[HSEsol] alpha-TeO2 (P41212): theoretical smallest direct band-gap energy E_g,dir = 4.24 eV; vs lab value: smallest direct gap = 3.79 eV (alpha-TeO2 (paratellurite), powder, diffuse reflectance spectroscopy)
[r2SCAN0] triclinic TlSbS2, on the r2SCAN+rVV10 structure: theoretical smallest direct band-gap energy E_g,dir = 2.70 eV; vs lab value: smallest direct gap = 1.69 eV (300 K, reflectivity)
[r2SCANh] CaAlSiN3 (Cc), on the r2SCAN structure: theoretical smallest direct band-gap energy E_g,dir = 4.62 eV; vs lab value: CaAlSiN3 (Cmc21): optical gap = 5.3 eV (powder, absorption edge, approximate, diffuse reflection)
[DFT (PBEsol)] brannerite-type MgV2O6 (C2/m): theoretical smallest direct band-gap energy E_g,dir = 2.62 eV
[r2SCAN0] ZrSeS (P3m1), on the r2SCAN+rVV10 structure: theoretical smallest direct band-gap energy E_g,dir = 2.93 eV
[PBE+D3] Ba5(BO3)3F (Pnma): theoretical smallest direct band-gap energy E_g,dir = 4.19 eV; vs lab value: optical gap = 5.42 eV (orthorhombic, Sr5(BO3)3F type, single crystal, 80 K, optical absorption)
[G₀W₀@PBE] zero-dimensional perovskite Cs4PbBr6 (R-3c), on the r2SCAN+rVV10 structure: theoretical smallest direct band-gap energy E_g,dir = 5.97 eV; vs lab value: optical gap = 3.94 eV (single crystal, 295 K, optical absorption)
[hybrid DFT (HSE06)] BaCuSeF (P4/nmm), on the r2SCAN structure: theoretical smallest direct band-gap energy E_g,dir = 2.55 eV; vs lab value: band gap = 3.0 eV (P4/nmm, 298 K, bulk, undoped)